Simulation summary

crystal	symmetry	case	lab value	theory	remark	result
rhombohedral VO	R-3m	-	-	WC	-	largest local magnetic moment (spin contribution) 1.965 μ_B
Zn4ZrP2Sb2	P4/mmm	-	-	MACE-MPA-0 (machine-learned potential)	-	elastic stiffness c44 18.63 GPa
monoclinic GaInCu2O4	C2/m	P = 7.5 GPa	-	r²SCAN	-	lattice parameter along the a axis 11.54 angstrom; b 3.059 angstrom; c-axis length 5.364 angstrom; crystal density 6.657 g/cm3; average nearest-neighbour interatomic distance 1.875 angstrom; minimum distance from In to its nearest neighbors 2.124 angstrom
trigonal In2BAs3	P3m1	+3% (0001) biaxial strain, out-of-plane dimension fixed	-	GGA-PBE	-	average nearest-neighbour interatomic distance 2.426 angstrom; minimum distance from In to its nearest neighbors 2.638 angstrom; d_max from In to its first coordination shell 2.697 angstrom
monoclinic MnZnTe2	C2/m	-	-	LDA	doubtful: it includes the strain energy of another functional's geometry	formation energy from the elements 0.0 eV/atom
tetragonal Zr3HfO8	P-42m	-	-	r2SCAN+D3(BJ)	-	lowest zone-center optical phonon frequency (negative if imaginary) 94.17 cm⁻¹; ε∞ (isotropic average) 5.001; orientationally averaged refractive index in the long-wavelength limit 2.236; signed birefringence (nε − nω) -0.119
ScIn2N3	Cmc21	+0.5% uniaxial strain along [001]	-	GGA-PBEsol	-	V/N 15 A^3/atom
wurtzite GaSb	-	+1% (0001) biaxial strain, out-of-plane dimension fixed	unstrained GaSb (zinc blende, F-43m): highest zone-centre phonon 225.6 cm⁻¹ (Raman scattering)	PET-OMAD-S+D3(BJ) (machine-learned potential)	without LO-TO splitting	highest Γ-point phonon frequency 219 cm⁻¹
rhombohedral AlGaAsSb	R3m	+2% (0001) biaxial strain, out-of-plane dimension fixed	-	PET-OMat-S (machine-learned potential)	without LO-TO splitting	highest Γ-point phonon frequency 336 cm⁻¹
rhombohedral Ga2B2PSb3	R3m	-	-	GGA-PBEsol	-	V/N 21 A^3/atom
ilmenite-type SnMgO3	-	P = 5 GPa	-	rigid-ion Morse (force field)	-	H − H(R32) 20.19 meV per atom
Ba3SO6	-	sheet	-	PBE0@PBE	-	computed bandgap energy 5.2 eV